| Formula | Symmetry | System | Functional | Remark | Result | measured |
|---|---|---|---|---|---|---|
| cubic strontium titanate | - | +1.6% [111] uniaxial strain | PBEsol | - | mean atomic volume 11.9 Å^3/atom | unstrained SrTiO3 (Pm-3m): volume = 11.91 Å³/atom (diffraction) |
| trigonal YScO₃ (yttrium scandate) | P3m1 | - | PBE | - | CBM effective mass 1.00 mₑ | - |
| orthorhombic H₂LiN | Pccn | - | vdW-DF-C09 | - | mean atomic volume 7.3 Å^3/atom | H2LiN (I-4): volume = 8.15 Å³/atom (diffraction) |
| orthorhombic MoNbO₅ | Amm2 | under biaxial strain of -1% in the (010) plane | PBEsol | - | calculated E_g 0.00 eV | - |
| Ni | Fm-3m | - | LDA (VWN) | - | total magnetic moment per atom 0.63 μB per atom | saturation moment per atom = 0.6 μB (fcc) |
| rhombohedral NiAl₃ (nickel trialuminide) | R3̄m | -0.75% [0001] uniaxial strain | PBE | - | mean atomic volume 14.5 Å^3/atom | - |
| cubic NaBiF₆ (sodium hexafluorobismuthate) | Fm3̄m | - | GW (G0W0@PBE) | - | calculated E_g 6.97 eV | - |
| Fe6PtPd | P4/mmm | - | EAM (force field) | - | mean atomic volume 12.3 Å^3/atom | - |
| tetragonal perovskite barium titanate | - | -1% [001] uniaxial strain | PBE | - | strain energy per atom 0.308 meV/atom; stress along the uniaxial loading direction (positive for tension) -0.565 GPa | - |
| CuAu-ordered AsGa₂P | P4̄m2 | - | PBE | - | minimum optical phonon frequency ω_min at the Γ point (imaginary modes negative) 88.81 cm-1 | - |
| PtS₂ (platinum disulfide) | - | 2D form | PET-MAD-S 1.6+D3(BJ) (machine-learned potential) | - | minimum optical phonon frequency ω_min at the Γ point (imaginary modes negative) 284.2 cm-1 | - |
| orthorhombic N₄TiV₂W | Pmm2 | +1.6% (001) biaxial strain, out-of-plane dimension fixed | PBE | - | calculated E_g 0.00 eV | - |
| zeta′-Au₅Sn | - | - | PBE | - | mean atomic volume 18.9 Å^3/atom | volume = 17.88 Å³/atom (diffraction) |
| PbSi3C4 | P3m1 | - | MACE-MPA-0 (machine-learned potential) | without LO-TO splitting | highest Γ-point phonon frequency 784 cm-1 | - |
| SnGe3O8 | Cmmm | - | rigid-ion Morse (force field) | - | mean atomic volume 10.0 Å^3/atom | - |
| trigonal GaN₂Y | P3m1 | - | vdW-DF2 | - | heat of formation -1.09 eV per atom | - |
| trigonal AlGa₃In₂N₆ | P31m | -3% [11̄00] uniaxial strain | PBEsol | - | CBM effective mass 0.14 mₑ | - |
| monoclinic CuInSn | Cm | - | LDA | - | heat of formation 0.15 eV per atom | - |
| monoclinic O₉P₂Te₂ | Cc | +1% [100] uniaxial strain | PET-OMat-S (machine-learned potential) | - | mean atomic volume 14.0 Å^3/atom | unstrained O9P2Te2 (Cc): volume = 13.21 Å³/atom (298 K, diffraction) |
| tetragonal MgO₂Zn | P4̄m2 | under biaxial strain of -1.2% in the (100) plane | LDA | - | strain energy per atom 2.403 meV/atom; average in-plane normal stress (+ tensile, − compressive) -2.691 GPa | - |
| orthorhombic AlInN₂ | Pna2₁ | - | MACE-MPA-0 (machine-learned potential) | - | heat of formation -0.70 eV per atom | - |
| tetragonal LiO₆PZr₂ | P4/mmm | - | PBE | without LO-TO splitting | highest Γ-point phonon frequency 793 cm-1 | - |
| CuO | P42/mmc | at 6 GPa | PBE | - | ΔV/V -3.951 % | - |
| monoclinic Mo₂S₃Se₅W₂ | Pm | under biaxial strain of -1.2% in the (001) plane | HSE06@PBE | - | calculated E_g^dir 1.501 eV | - |
| trigonal Ge₄Ni₃PtRu₃ | P3m1 | -2.25% (0001) biaxial strain, out-of-plane dimension fixed | PBEsol | - | average distance from each atom to its closest neighbor 2.377 angstrom; shortest Ge–neighbor distance in the first coordination shell 2.264 angstrom; longest Ge bond length in the first coordination shell 2.766 angstrom | - |
| monoclinic Al₅As₆Ga₂InSb₂ | Pm | -1% [010] uniaxial strain | r2SCAN+rVV10 | - | m_h* (harmonic average over directions) 0.292 mₑ | - |
| rhombohedral Al₂GaInO₆ | R3 | under biaxial strain of -3.6% in the (0001) plane | PBE | - | CBM effective mass 0.34 mₑ | - |
| γ′-Fe₃NNi | - | +1.5% [110] uniaxial strain | revTPSS | - | total magnetic moment per atom 1.62 μB per atom | unstrained Fe3NNi (Pm-3m): saturation moment per atom = 1.44 μB |
| rhombohedral BGe₂V | R3m | - | PBEsol | - | unit-cell edge length a 3.081 angstrom; unit-cell edge length c 19.91 angstrom; density 6.298 g cm⁻³; average distance from each atom to its closest neighbor 2.270 angstrom | - |
| rhombohedral Ge₃O₈Si | R3̄ | -0.8% [11̄00] uniaxial strain | MACE-MPA-0 (machine-learned potential) | - | strain energy per atom 0.683 meV/atom; stress along the uniaxial loading direction (positive for tension) -3.167 GPa | - |
| rhombohedral CaCeFe₂O₆ | R32 | 8 GPa | PBEsol | - | unit-cell edge length a 5.309 angstrom; unit-cell edge length c 12.50 angstrom; density 6.334 g cm⁻³; average distance from each atom to its closest neighbor 1.966 angstrom; shortest O–neighbor distance in the first coordination shell 1.882 angstrom; longest O bond length in the first coordination shell 1.901 angstrom | - |
| hexagonal AgPt | P6̄m2 | +1.5% [0001] uniaxial strain | WC | - | mean atomic volume 15.9 Å^3/atom | - |